Computed values

compound & symmetry & case & method & remark & result & experiment \\
\hline
S$_2$TiV & - & (010) surface slab, about 12 Å thick (on the ordered crystal's own axes), with Cr for the outermost Ti & rVV10 & doubtful & density of states within about 0.2 eV of the Fermi level 0.591 states/eV per atom; spin polarisation near the Fermi level 8.71 %; largest spin moment on one atom 2.581 μB & - \\
GaAlS3 & P-1 & neutral S-on-Al antisite, 30-atom cell, from the pure elements & MACE-MPA-0 (machine-learned potential) & - & formation energy 4.66 eV & - \\
HfO$_2$ (100) & P4$_2$/nmc & 3.6 Å film & HSE06@PBE & - & theoretical band gap 5.69 eV & bulk HfO2 (phase not stated): band gap = 5.8 eV (approximate value) \\
AlGa$_4$InSb$_6$ & R3 & neutral copper interstitial, 24-atom cell, from the pure elements & SevenNet-l3i5 (machine-learned potential) & - & formation energy 0.64 eV & - \\
Ge$_6$Si$_5$Sn & P3m1 & - & r2SCAN & - & lattice constant a 3.976 Å; lattice constant c 19.74 Å & - \\
InTe & Fm-3m & (001) surface, 9.4 Å film & PBE & - & mean distance to the nearest neighbour 3.111 Å; distance between the film's outermost nuclei 6.644 Å; shortest distance between two atoms 3.085 Å & - \\
Pd4Ni2Si3 & Amm2 & - & PBEsol & - & lowest optical phonon at the zone centre (negative if imaginary) 81.06 cm⁻¹ & - \\
monoclinic Cu$_2$GeS$_3$ (010) & Cc & 11.3 Å film & MACE-MPA-0+D3(BJ) (machine-learned potential) & - & surface energy 0.75 J/m2 & - \\
baddeleyite (O$_2$Zr) & - & (010) facet, 5.2 Å film & r2SCAN & - & ionization potential 4.02 eV & - \\
ordered Ge$_{0.5}$Si$_{0.5}$P & - & 2D sheet & PBE+D3(BJ) & - & ionization potential 5.73 eV & - \\
AlGa$_2$InP$_3$Sb & Pm & - & MACE-MPA-0+D3(BJ) (machine-learned potential) & - & shear modulus (Hill average) 29.07 GPa; Young's modulus (Hill average) 76.85 GPa; highest zone-centre vibration of the computed cell 421.3 cm⁻¹; energy of mixing from In3AlP3Sb and Ga3AlP3Sb in the R3m structure 21.02 meV/atom; Poisson's ratio (Hill average) 0.322; Vickers hardness (empirical estimate) 4.389 GPa & - \\
AgMg & R$\bar{3}$m & - & WC & doubtful & mean Fermi velocity 10.72 10⁵ m/s & - \\
Y2Mn2AlSb & Amm2 & (010) surface, 5.9 Å film & PBEsol & - & mean distance to the nearest neighbour 2.688 Å; distance between the film's outermost nuclei 4.431 Å; shortest distance between two atoms 2.462 Å & - \\
wurtzite GaN (10$\bar{1}$0) & - & 11.0 Å film & optB86b-vdW & - & electron affinity 4.29 eV & electron affinity = 4.06 eV ((10-10) face, scanning tunnelling spectroscopy in vacuum) \\
AlNbN2Br2 & Pm & - & PBE+D3(BJ) & without LO-TO splitting & highest zone-center phonon 730 cm-1 & - \\
Mg2Zn2SiGeO8 & Imm2 & - & LDA & - & theoretical band gap 2.39 eV & - \\
AsB$_3$N$_2$ (100) & Imm2 & 4.3 Å film & PBE & - & electron affinity 5.54 eV & - \\
ordered Ta$_{0.5}$Nb$_{0.5}$N (11$\bar{2}$0) & P$\bar{6}$m2 & 5.8 Å film & LDA & - & density of states within about 0.2 eV of the Fermi level 0.530 states/eV per atom & - \\
Sr & Im-3m & (110) surface, 13.2 Å film & PBEsol & - & surface energy 0.40 J/m2 & - \\
As$_2$Pt (10$\bar{1}$1) & P$\bar{3}$m1 & 15.7 Å film & MACE-MPA-0 (machine-learned potential) & - & surface energy 0.36 J/m2 & - \\
Al$_2$RhRu & P4/mmm & - & PW91 & doubtful & density of states within about 0.4 eV of the Fermi level 0.391 states/eV per atom & - \\
La2YH6F3 & R-3m & - & SevenNet-l3i5 (machine-learned potential) & - & volume 15.8 Å³/atom & - \\
InO$_7$ScSi$_2$ & C2 & - & PBE & - & hole mass (harmonic mean over directions) 2.401 m_e & - \\
VW2Si6 & Immm & (001) surface, 9.5 Å film & r2SCAN & - & theoretical band gap 0.00 eV & - \\